P2Se5 (P21/c, #14)
functional: BLYP
remark: it relaxed far from the starting structure
formation enthalpy: -0.04 eV/atom

α-Co2SiO4
functional: vdW-DF3-opt2
formation enthalpy: -1.64 eV/atom
lab value: formation enthalpy = -353 kcal/mol (single crystal, 298 K)

Li2Pt3B (P4332, #212)
functional: MS2
formation enthalpy: -0.49 eV/atom

PrB6 (Pm-3m, #221)
functional: revTPSS
formation enthalpy: -0.52 eV/atom

GaBr3 (P21/c), on the r2SCAN+rVV10 structure
functional: RPA
formation enthalpy: -0.96 eV/atom
lab value: GaBr3 (phase not stated): formation enthalpy = -92.4 kcal/mol (298 K)

L21 Ni2TiIn
functional: HSE
formation enthalpy: -0.36 eV/atom
lab value: formation enthalpy = -114 kJ/mol (298 K, direct reaction calorimetry)

cubic EuTiO3
functional: vdW-DF2
formation enthalpy: -3.46 eV/atom

alpha-Ta5Si3 (I4/mcm)
functional: r2SCAN, corrected for spin-orbit coupling
formation enthalpy: -0.68 eV/atom
lab value: formation enthalpy = -0.412 eV/atom (298 K)

wurtzite-stannite Cu2MgSiS4
functional: GGA-PBE
formation enthalpy: -0.71 eV/atom

1T-TiS2
functional: SCAN
formation enthalpy: -1.51 eV/atom
lab value: formation enthalpy = -407.1 kJ/mol, or -1.406 eV/atom (hexagonal, 298 K)

AuI (P42/ncm)
functional: LDA
formation enthalpy: 0.04 eV/atom
lab value: formation enthalpy = 0.2 kcal/mol (298 K)

1T-ZrS2
functional: PBE0
formation enthalpy: -1.76 eV/atom
lab value: formation enthalpy = -135.3 kcal/mol (298 K)

Cr7C3 (Pnma, #62)
functional: RPBE
formation enthalpy: -0.06 eV/atom
lab value: formation enthalpy = -149.2 kJ/mol (298 K, adiabatic oxygen combustion calorimetry)

rock-salt RbF
functional: GGA-PBEsol
formation enthalpy: -2.66 eV/atom
lab value: formation enthalpy = -549.3 kJ/mol (298 K)

rhombohedral Sb2Te3 (R-3m, #166)
functional: vdW-DF3-opt2
formation enthalpy: -0.12 eV/atom
lab value: formation enthalpy = -57 kJ/mol (trigonal)

RhGe (Pnma, #62)
functional: B3LYP
formation enthalpy: -0.61 eV/atom
lab value: formation enthalpy = -110 kJ/mol (by direct synthesis calorimetry)

Li3NiCoMnO6 (C2)
functional: optB86b-vdW
formation enthalpy: -1.75 eV/atom

CdCl2-type CoCl2
functional: HSEsol
formation enthalpy: -1.24 eV/atom
lab value: formation enthalpy = -325.5 kJ/mol (hexagonal, 298 K)

BiVO2(SeO3)2 (P21/c, #14)
functional: HSE06, corrected for spin-orbit coupling
remark: it relaxed far from the starting structure
formation enthalpy: -1.26 eV/atom

Li2SO4·H2O (P21, #4)
functional: rev-vdW-DF2
formation enthalpy: -1.70 eV/atom
lab value: formation enthalpy = -1736 kJ/mol for Li2SO4(H2O), or -1.799 eV/atom (298.15 K)

α-USi2
functional: PBE0
formation enthalpy: -0.63 eV/atom
lab value: formation enthalpy = -131 kJ/mol, or -0.451 eV/atom (direct-reaction calorimetry)

NbF5 (C2/m)
functional: MACE-MPA-0 (a learned potential that was trained on PBE), at its own relaxed structure and not DFT's
formation enthalpy: -2.98 eV/atom
lab value: formation enthalpy = -1813.8 kJ/mol (298 K)

cotunnite-type BaBr2
functional: revPBE
formation enthalpy: -2.21 eV/atom
lab value: formation enthalpy = -2.59 eV/atom (orthorhombic)

CeMoO4Cl (Pc, #7)
functional: optB86b-vdW
formation enthalpy: -2.63 eV/atom

PrScO3 (Pnma, #62)
functional: revPBE
formation enthalpy: -3.27 eV/atom

RhSn2 (I4/mcm, #140)
functional: r²SCAN
formation enthalpy: -0.35 eV/atom

PbCl2-type ThS2
functional: HSE
formation enthalpy: -2.22 eV/atom
lab value: formation enthalpy = -2.164 eV/atom (298 K)

Pt2B (P63/mmc)
functional: LAK
formation enthalpy: -0.17 eV/atom

NH6AsO4 (I-42d)
functional: r2SCAN0
formation enthalpy: -0.95 eV/atom
lab value: formation enthalpy = -1052 kJ/mol (298 K)

Y-124 (Ba2YCu4O8)
functional: B3LYP
formation enthalpy: -1.84 eV/atom

BaZnF4 (Cmc21, #36)
functional: vdW-DF3-opt2
formation enthalpy: -3.26 eV/atom

scheelite-type LiGdF4
functional: revPBE+D3
formation enthalpy: -3.67 eV/atom